{"compound": "GeHfNi", "space_group": "F-43m, #216", "system": "lattice fixed to that of TiNiGe", "method": "vdW-DF2", "theoretical lowest direct band-gap energy E_dir [eV]": 1.276}
{"compound": "WC-type MoP", "method": "r2SCAN", "density of electronic states g(E) within roughly 0.2 eV on either side of the Fermi level [states/eV per atom]": 0.381, "Fermi velocity averaged over the Fermi surface [10⁵ m/s]": 6.264}
{"compound": "SSeZn2", "space_group": "P-4m2, #115", "system": "under biaxial strain of +1.5% in the (001) plane", "method": "PBEsol", "remark": "without LO-TO splitting", "top zone-centre optical mode [1/cm]": 282}
{"compound": "Pt", "system": "P = 6 GPa", "method": "PBEsol", "density of electronic states g(E) within roughly 0.2 eV on either side of the Fermi level [states/eV per atom]": 1.745, "Fermi velocity averaged over the Fermi surface [10⁵ m/s]": 4.463, "intraband plasma frequency ωp (isotropic average) [eV]": 9.084, "⟨ρλ⟩ (orientational average) [10⁻¹⁶ Ω m²]": 3.396, "experiment": "Pt (fcc, Fm-3m) at ambient pressure: plasma energy 5.15 eV (optical)"}
{"compound": "delafossite CuInO2", "space_group": "R-3m, #166", "method": "PBEsol", "bulk modulus B [GPa]": 136}
{"compound": "AgMo3", "space_group": "Pm-3m, #221", "method": "PBEsol", "bulk modulus B [GPa]": 244}
{"compound": "B3GaP4", "space_group": "P-43m, #215", "method": "PBE+D3", "remark": "doubtful: it includes the strain energy of another functional's geometry", "excess enthalpy over a mechanical mixture of F-43m BP and F-43m GaP [meV/atom]": 222.2}
{"compound": "InP", "system": "uniaxially strained by +1.2% along [110]", "method": "PBEsol", "theoretical band gap Eg [eV]": 0.5, "experiment": "unstrained InP (zinc blende, F-43m): band gap 1.34 eV (300 K)"}
{"compound": "β-Sn", "space_group": "I41/amd, #141", "system": "(001) biaxial strain, ε∥ = +4.5%, ε⊥ = 0", "method": "PBE", "density of electronic states g(E) within roughly 0.2 eV on either side of the Fermi level [states/eV per atom]": 0.570, "Fermi velocity averaged over the Fermi surface [10⁵ m/s]": 11.67, "strain-induced change in total energy [meV/atom]": 35.05, "average in-plane stress (tensile positive) [GPa]": 3.905, "intraband plasma frequency ωp (isotropic average) [eV]": 8.636, "ωp (basal plane) [eV]": 9.010}
{"compound": "Hg2S", "space_group": "Pn-3m", "method": "PBEsol", "remark": "doubtful", "density of electronic states g(E) within roughly 0.2 eV on either side of the Fermi level [states/eV per atom]": 0.701}
{"compound": "cubic BaF2", "system": "P = 4 GPa", "method": "GW (G0W0 from PBEsol)", "theoretical band gap Eg [eV]": 10.0, "experiment": "BaF2 (cubic fluorite, Fm-3m) at ambient pressure: band gap 11.0 eV"}
{"compound": "Cu2Se2Sr", "space_group": "I4/mmm, #139", "method": "LDA", "second-order elastic constant C33 [GPa]": 127.9, "second-order elastic constant C44 [GPa]": 15.85, "VRH Poisson's ratio": 0.349, "polycrystalline longitudinal sound velocity [km/s]": 4.080, "isotropic aggregate VS [km/s]": 1.966, "ΘD (elastic) [K]": 247.5}
{"compound": "Ru2ScZr", "space_group": "P4/mmm, #123", "method": "optB88-vdW", "remark": "doubtful: it includes the strain energy of another functional's geometry", "excess enthalpy over a mechanical mixture of Pm-3m ZrRu and Pm-3m ScRu [meV/atom]": -53.86}
{"compound": "YScInN3", "space_group": "P3m1", "method": "PBEsol", "effective mass of electrons [m0]": 0.46}
{"compound": "CsCl-type AgLi", "space_group": "Pm-3m, #221", "method": "PBE", "volume [Å^3/atom]": 16, "experiment": "volume 15.90 Å³/atom (diffraction)"}
{"compound": "PtSb", "space_group": "P63/mmc, #194", "system": "lattice fixed to that of NiSb", "method": "PBE", "density of electronic states g(E) within roughly 0.2 eV on either side of the Fermi level [states/eV per atom]": 0.304, "Fermi velocity averaged over the Fermi surface [10⁵ m/s]": 9.320}